Calculated properties

Calculations on ordered Ga0.625Al0.375Sb0.375As0.625 [#156] with PET-OMAD-S (machine-learned potential) yield a volume of 24.9 Å³ per atom.

Calculations on 2H-SiC [#186] (+0.75% biaxial strain parallel to (0001)) with GFN1-xTB (tight binding) (remark: without LO-TO splitting) yield a highest zone-center phonon of 708 cm⁻¹. Experimentally, unstrained SiC (3-layer polytype, F-43m) has a highest zone-centre phonon of 795 cm⁻¹ (Raman).

Calculations on the magnesium zinc cadmium selenide Mg3Zn2CdSe6 [#157] with PBEsol+U yield a hole mass (harmonic mean over directions) of 0.340 m_e, a shear modulus (Hill average) of 17.58 GPa, a Young's modulus (Hill average) of 47.51 GPa, an elastic constant C11 of 78.63 GPa and an elastic constant C12 of 43.60 GPa.

With PBE+U, we obtain for GdNi9Pb2 [P4/mbm] a magnetic moment of 0.00 μB per atom.

With DFT (PBE), we obtain for GaCuAsCl [#9] (uniaxially strained by -1.5% along [010]) an energy relative to the unstrained cell of 1.082 meV/atom and a uniaxial stress, positive in tension of -0.917 GPa.

With r2SCAN meta-GGA, we obtain for pyrochlore Mn2Sc2O7 a magnetic moment of 0.55 μB per atom.

With PET-MAD-S 1.6 (machine-learned potential), we obtain for As2GaN3 [#6] a shear modulus (Hill average) of 29.02 GPa and a Young's modulus (Hill average) of 72.43 GPa.

Calculations on the bismuth chromium iron oxide BiCr2FeO6 [#146] with PBE+U yield a lattice constant a of 5.340 Å and a lattice constant c of 14.15 Å.

Calculations on high quartz (SiO2) (+2.4% biaxial strain parallel to (0001)) with PBE0@PBE yield a computed smallest direct gap of 8.364 eV. As measured, unstrained SiO2 (P42/mnm) has an optical gap of 8.75 eV (single crystal, 290 K, optical absorption threshold).

Calculations on Os2Hf Laves phase with r2SCAN+rVV10 yield a computed band gap of 0.00 eV. Experiment gives it a band gap of 0 eV (a metal, no gap).

With DFT (PBE), we obtain for Si2CGe [#160] (+1% biaxial strain parallel to (0001)) (remark: doubtful) an energy relative to the unstrained cell of 1.242 meV/atom.

With DFT (PBEsol), we obtain for the aluminum gallium nitride Al5GaN6 [#157] (uniaxially strained by -4.5% along [0001]) a volume of 10.4 Å³ per atom.

Calculations on ordered W0.75Mo0.25SSe [#187] with PBE+D3(BJ) yield a computed smallest direct gap of 1.021 eV.

With HSE06 hybrid DFT, we obtain for the lead tin sulfide PbSnS2 [#166] a computed smallest direct gap of 0.387 eV.

With PBE+U, we obtain for the calcium iron tantalum oxide Ca2FeTaO6 [#11] a formation energy of -3.06 eV per atom.

With PET-OMAD-S (machine-learned potential), we obtain for the thallium indium nitride TlInN2 [#8] a lowest optical phonon at the zone centre (negative if imaginary) of 51.37 cm⁻¹.